{"formula": "FeNiB2", "sg": "Amm2", "case": "(010) surface, 7.3 Å film", "xc": "GGA-PBE", "total magnetic moment per atom [μB per atom]": 0.4}
{"formula": "CaMnZn2", "sg": "P4/nmm", "xc": "GGA-PBEsol", "total magnetic moment per atom [μB per atom]": 0.7}
{"formula": "L10 MnGa", "sg": "P4/mmm", "case": "(1 1 0) slab, thickness t = 15.3 Å", "xc": "GGA-PBE", "total magnetic moment per atom [μB per atom]": 1.4}
{"formula": "CoAg2Cu", "sg": "C2/m", "case": "(0 1 0) slab, thickness t = 6.7 Å", "xc": "PW91", "total magnetic moment per atom [μB per atom]": 0.4}
{"formula": "tantalum mononitride", "case": "(11-20)-cut slab, thickness ≈ 10 Å, V substituted for the outermost Ta", "xc": "GGA-PBE", "total magnetic moment per atom [μB per atom]": 0.2}
{"formula": "PtNi5", "sg": "C2/m", "xc": "GGA-PBEsol", "total magnetic moment per atom [μB per atom]": 0.6}
{"formula": "CoCu", "sg": "P-6m2", "xc": "WC", "total magnetic moment per atom [μB per atom]": 0.7}
{"formula": "ilmenite NiTiO3", "sg": "R-3", "xc": "GGA-PBE", "total magnetic moment per atom [μB per atom]": 0.4, "measured": "saturation moment per atom 0.446 μB (in a saturating field, 1.5 K, pulsed-field magnetisation)"}
{"formula": "MnZnO2", "sg": "P-6m2", "case": "(11-20) slab, thickness t = 3.6 Å", "xc": "WC", "remark": "not the ground state", "total magnetic moment per atom [μB per atom]": 1.2}
{"formula": "cobalt", "case": "(0001)-cut slab, thickness ≈ 12 Å, Rh substituted for the outermost Co", "xc": "GGA-PBE", "total magnetic moment per atom [μB per atom]": 1.3}
{"formula": "MnFePBr", "sg": "Pmm2", "case": "two-dimensional crystal, 2 ML", "xc": "DFT-LDA", "total magnetic moment per atom [μB per atom]": 1.0}
{"formula": "alpha-titanium(III) chloride", "xc": "DFT-LDA", "total magnetic moment per atom [μB per atom]": 0.2}
{"formula": "Mo3Fe2CoB3", "sg": "Amm2", "xc": "LDA (VWN)", "total magnetic moment per atom [μB per atom]": 0.3}
{"formula": "D019 Fe3Ga", "case": "(0001) slab, thickness t = 6.2 Å", "xc": "GGA-PBEsol", "total magnetic moment per atom [μB per atom]": 1.7}
{"formula": "B2 AlFe", "case": "(1 1 0) slab, thickness t = 4.0 Å", "xc": "DFT-LDA", "total magnetic moment per atom [μB per atom]": 0.9}
{"formula": "TiVMo2S8", "sg": "P-1", "xc": "GGA-PBE", "total magnetic moment per atom [μB per atom]": 0.1}
{"formula": "corundum vanadium(III) oxide", "sg": "R-3c", "xc": "r²SCAN+D3(BJ)-ATM", "remark": "doubtful: the result may owe much to the strain of another method's geometry", "total magnetic moment per atom [μB per atom]": 0.8}
{"formula": "Mn2PAsS6", "sg": "Cm", "xc": "r²SCAN", "total magnetic moment per atom [μB per atom]": 0.8}
{"formula": "Fe2PtNi", "sg": "C2/m", "case": "(0 1 0) slab, thickness t = 6.7 Å", "xc": "GGA-PBE", "total magnetic moment per atom [μB per atom]": 1.8}
{"formula": "MnNiP", "sg": "Pnma", "xc": "DFT-LDA", "total magnetic moment per atom [μB per atom]": 0.7}
{"formula": "D03 Fe3Co", "xc": "GGA-PBEsol", "total magnetic moment per atom [μB per atom]": 2.3, "measured": "Fe3Co (phase not stated): saturation moment per atom 2.5 μB (approximate peak value of Fe-Co alloys near this composition)"}
{"formula": "InCr3O4Cl4", "sg": "Pmm2", "case": "two-dimensional crystal, 1-layer-thick film", "xc": "LDA+U", "total magnetic moment per atom [μB per atom]": 0.8}
{"formula": "B1 cerium monotelluride", "xc": "GGA-PBEsol", "total magnetic moment per atom [μB per atom]": 0.4}
{"formula": "CdCl2-type nickel(II) iodide", "case": "two-dimensional crystal, 3 ML", "xc": "LDA (VWN)", "remark": "not the ground state", "total magnetic moment per atom [μB per atom]": 0.6}
{"formula": "CoFe", "sg": "Cmme", "case": "(0 0 1) slab, thickness t = 7.9 Å", "xc": "PW91", "total magnetic moment per atom [μB per atom]": 2.2}
{"formula": "Fe3Ge", "sg": "Pm-3m", "case": "(111) surface, 4.2 Å film", "xc": "DFT-LDA", "total magnetic moment per atom [μB per atom]": 1.8}
{"formula": "MnNiAl2", "sg": "P4/mmm", "case": "(1 1 0) slab, thickness t = 5.9 Å", "xc": "GGA-PBE", "total magnetic moment per atom [μB per atom]": 0.7}
{"formula": "PdNi3", "sg": "Pmmm", "xc": "GGA-PBEsol", "total magnetic moment per atom [μB per atom]": 0.6, "measured": "Ni0.75Pd0.25 (alloy, Fm-3m): saturation moment per atom 0.59 μB"}
{"formula": "IrCo2Ag", "sg": "Pmmm", "case": "(110) surface, 4.3 Å film", "xc": "GGA-PBEsol", "total magnetic moment per atom [μB per atom]": 1.2}
{"formula": "chromium metal", "case": "(111)-cut slab, thickness ≈ 7 Å, Mn substituted for the outermost Cr", "xc": "DFT-LDA", "remark": "doubtful", "total magnetic moment per atom [μB per atom]": 0.4}
{"formula": "bcc Fe", "sg": "Im-3m", "case": "(110) surface, 9.9 Å film", "xc": "GGA-PBE", "total magnetic moment per atom [μB per atom]": 2.3}
{"formula": "Mn2Sb", "sg": "P4/nmm", "xc": "GGA-PBEsol", "remark": "not the ground state", "total magnetic moment per atom [μB per atom]": 1.7, "measured": "saturation moment per atom 0.627 μB (0 K, absolute saturation)"}